How well do first-principles methods describe BaHo2NiO5 (Immm)?

Volume: calculated: r²SCAN+U 13.49 Å³/atom; DFT-HSE06 13.43 Å³/atom; DFT-PBE 13.72 Å³/atom; DFT-r2SCAN 13.41 Å³/atom | lab: 13.48 Å³/atom (diffraction); 13.66 Å³/atom (diffraction)